| Formula | Space group | System | Functional | Remark | Result | expt. |
|---|---|---|---|---|---|---|
| orthorhombic Hf-W compound Hf2W | Cmmm, No. 65 | [010] axis strained by +2.4%, remaining dimensions unchanged | GGA-PBEsol | - | density of states within about 0.2 eV of the Fermi level 1.376 states/eV per atom; uniaxial stress, positive in tension 5.261 GPa | - |
| trigonal NbMo3S7Se | P3m1, No. 156 | - | rev-vdW-DF2 | doubtful | density of states within about 0.4 eV of the Fermi level 0.189 states/eV per atom | - |
| orthorhombic Si7C3Ge4 | Imm2, No. 44 | at 5 gigapascals | GGA-PBEsol | - | lattice constant a 3.476 Å; lattice constant b 3.482 Å; lattice constant c 35.09 Å; density 4.090 g/cm³; mean distance to the nearest neighbour 2.106 Å; shortest distance from Ge to its first shell of neighbours 2.274 Å | - |
| niobium molybdenum sulfide NbMoS4 | - | sheet | GGA-PBEsol | - | work function 6.07 eV | - |
| cubic SnAsF | F-43m, No. 216 | - | PET-OMat-S (machine-learned potential) | - | volume 20.0 Å³/atom | - |
| tetragonal yttrium scandium gallium nitride YSc3Ga3N7 | I4mm, No. 107 | - | GGA-PBEsol | doubtful: it includes the strain energy of another functional's geometry | energy of formation -1.38 eV/atom | - |
| monoclinic AlB3N3P | Cm, No. 8 | - | PET-OMat-S (machine-learned potential) | - | volume 8.7 Å³/atom | - |
| ZrTiS2Se2 | - | sheet, +2% uniaxial strain in its plane, at right angles to a shortest lattice vector | r²SCAN | - | ionization energy 5.71 eV | - |
| orthorhombic barium strontium titanium oxide Ba2SrTi3O9 | Amm2, No. 38 | -1.2% isotropic strain within the (001) plane | rigid-ion Morse (force field) | doubtful | volume 12.4 Å³/atom | - |
| rhombohedral HgZnSSe | R3m, No. 160 | +3% isotropic strain within the (0001) plane | r²SCAN0 | - | calculated smallest direct gap 1.566 eV | - |
| PbSnTe2 | P4/mmm | +0.8% uniaxial strain along [001] | PET-OMat-S (machine-learned potential) | - | volume 34.5 Å³/atom | - |
| rutile GeO2 | P42/mnm | +1% uniaxial strain along [001] | GGA-PBE | - | volume 9.9 Å³/atom | unstrained GeO2 (P42/mnm): volume = 9.22 Å³/atom (diffraction) |
| orthorhombic magnesium zinc oxide MgZn3O4 | Pmm2, No. 25 | (001) in-plane biaxial strain of -3%, no out-of-plane cell relaxation | GGA-PBEsol | without LO-TO splitting | top optical phonon 607 cm-1 | - |
| trigonal magnesium zinc oxide MgZnO2 | P3m1, No. 156 | (10-10) in-plane biaxial strain of -3%, no out-of-plane cell relaxation | PBE0@PBE | - | calculated smallest direct gap 5.309 eV | MgZnO2 (alloy, P63mc): band gap = 4.5 eV (film) |
| orthorhombic Al6PAs3Sb2 | Pmm2, No. 25 | -2.4% strain applied along the [010] axis | DFT-LDA | - | energy relative to the unstrained cell 4.550 meV/atom; uniaxial stress, positive in tension -2.518 GPa | - |
| hexagonal BaVSe3 | - | non-spin-polarized | GGA-PBE | - | volume 25.1 Å³/atom | BaVSe3 (P63/mmc): volume = 24.87 Å³/atom (diffraction) |
| monoclinic La2TaSbO8 | Cm, No. 8 | (010) in-plane biaxial strain of +2%, no out-of-plane cell relaxation | GGA-PBEsol | - | mean electron mass 1.45 m_e | - |
| HfTiSe2Te2 | - | sheet, εxx = +1.5%, other strain components zero, x ∥ shortest lattice vector | GGA-PBE | doubtful | density of states within about 0.2 eV of the Fermi level 0.271 states/eV per atom | - |
| trigonal Co-Ag-Cu compound Co3Ag2Cu | P3m1, No. 156 | +0.8% isotropic strain within the (0001) plane | MACE-MPA-0 (machine-learned potential) | - | volume 13.8 Å³/atom | - |
| rhombohedral GaAl4P4As | R3m, No. 160 | at 2 gigapascals | HSE06+D3(BJ) | - | calculated smallest direct gap 2.830 eV | - |
| 4H-Cu | P63/mmc, No. 194 | - | GFN1-xTB (tight binding) | - | elastic constant C44 13.04 GPa | - |
| beta-BiI | - | +1.2% isotropic strain within the (100) plane | HSE06@PBE | - | calculated smallest direct gap 1.009 eV | unstrained BiI (C2/m): band gap = 0.09 eV (ARPES) |
| monoclinic magnesium zinc telluride MgZnTe2 | Cm, No. 8 | - | GGA-PBEsol | - | mean distance from the Te site to its 4 nearest neighbours 2.712 Å | - |
| SiV2MoO10 | - | sheet | DFT-LDA | - | electron affinity 6.62 eV | - |